DFT results

Al6CuCo (P-6m2, hexagonal), at a pressure of 2.5 GPa by DFT (PBEsol) → density of states within about 0.2 eV of the Fermi level 0.377 states/eV per atom
Heusler Co2MnSi (Fm-3m, cubic) by LAK (remark: doubtful: it includes the strain energy of another functional's geometry) → formation energy -0.35 eV/atom; vs expt.: formation enthalpy -169.6 kJ/mol, or -0.4394 eV/atom (powder, 298 K, high-temperature direct synthesis calorimetry)
HfMoC2 (P4/mmm), on the lattice of TaMoC2 by DFT (PBEsol) (remark: without LO-TO splitting) → highest zone-center phonon frequency 723 cm-1
perovskite rubidium trifluoromanganate (Pm-3m, cubic) by LDA+U → bulk modulus 76 GPa; vs expt.: bulk modulus 67.5 GPa (single crystal, 300 K, from measured elastic constants, sound velocity)
InGaSSe (Pm), -0.75% uniaxial strain along [100] by PBE+D3(BJ) → lattice constant a 6.560 Å, lattice constant b 3.827 Å, lattice constant c 16.07 Å, density 4.865 g/cm³, mean distance to the nearest neighbour 2.483 Å, shortest distance from Se to its first shell of neighbours 2.481 Å
Zn4S2SeTe (P3m1, trigonal), under uniaxial strain of +4.5% in the [0001] direction, other dimensions fixed by DFT (PBEsol) → mean distance to the nearest neighbour 2.433 Å, shortest distance from Zn to its first shell of neighbours 2.382 Å, longest distance from Zn to its first shell of neighbours 2.706 Å
rutile HfO2 (P42/mnm) by DFT (PBEsol) → elastic constant C44 106.1 GPa, Poisson's ratio (Hill average) 0.298; vs expt.: HfO2 (phase not stated): Poisson's ratio 0.2
LaMnO3 (Pm-3m), at 3 GPa by DFT (PBE) → lattice constant a 3.882 Å, density 6.867 g/cm³, mean distance to the nearest neighbour 2.102 Å, shortest distance from O to its first shell of neighbours 1.941 Å, longest distance from O to its first shell of neighbours 1.941 Å, change in volume -1.604 %; vs expt.: LaMnO3 (phase not stated) at ambient pressure: density 6600 kg/m³, or 6.6 g/cm³ (298 K, theoretical density from lattice constants)